DFT results

We ran mBJ on BaAl4O7 [C2/c] and found that its calculated minimum direct band gap is 6.013 eV.
We ran BEEF-vdW on MnFeCo₄Ga₂ [R-3m] (ordered R-3m structure with 50% unlike-atom pairs) (remark: doubtful: it includes the strain energy of another functional's geometry) and found that its energy difference ΔE with respect to the R-3m arrangement having 100% dissimilar-atom pairs is 43.27 meV atom⁻¹.
We ran PBEsol on Mg₂HgZnSe₃S [Cm] (at p = 3 GPa) and found that its electron effective mass is 0.14 m_0.
When Mg₂AuInS₄ [I-42m] ((001) in-plane biaxial strain of +2%) is calculated with PBEsol, the electron effective mass is 0.16 m_0.
When ScPt₅In₂ [I4/mmm] ((001) in-plane biaxial strain of -1.5%) is calculated with PBEsol, the average volume per atom is 16.2 Å3/atom.
We ran HSE06 on Ag3AuZn [C2/c] and found that its electronic DOS in a window of about ±0.2 eV centered on the Fermi energy is 0.253 states/eV per atom.
We ran PBEsol+SOC on TaNb₂P₃ [Immm] (at p = 3 GPa) and found that its electronic DOS in a window of about ±0.2 eV centered on the Fermi energy is 0.644 states/eV per atom.
We ran PBEsol on BaAl2HfO6 [P4/mmm] and found that its electron effective mass is 0.53 m_0.
We ran HSE06 on Pt3Pd4 [R3] (on the lattice of Pt3Ni4) and found that its calculated electronic band gap is 0.00 eV.
When WNi₃ [P6₃/mmc] is calculated with PET-OMat-S (machine-learned potential) (remark: without LO-TO splitting), the maximum zone-center phonon frequency (no LO-TO splitting) is 256 cm⁻¹.
When CrN [I4/mmm] (-3% [100] uniaxial strain) is calculated with PBEsol+SOC, the magnetization M is 0.00 Bohr magnetons per atom.
When LiAgAl₂Se₄ [I-42m] is calculated with BLYP (remark: without LO-TO splitting), the maximum zone-center phonon frequency (no LO-TO splitting) is 385 cm⁻¹.
Experimentally, unstrained MoB (I41/amd) has a volume of 10.23 Å³/atom (diffraction). When β-MoB (-1.6% [010] uniaxial strain) is calculated with PET-MAD-S 1.6 (machine-learned potential), the average volume per atom is 10.2 Å3/atom.
When Ba₂HfGeO₆ [P4/mmm] is calculated with HSE12s, the calculated electronic band gap is 5.08 eV.
We ran HSE06+D3 on β-acetonitrile (C2H3N) [Cmc21] and found that its longest N bond length in the first coordination shell is 1.155 angstrom.
We ran r2SCAN on Ti₂Ni₂SiGe [P2₁/m] (at p = 12 GPa) (remark: doubtful: the average over energy may be far from the value at the Fermi level itself, and can even change the other way) and found that its electronic DOS in a window of about ±0.4 eV centered on the Fermi energy is 0.434 states/eV per atom.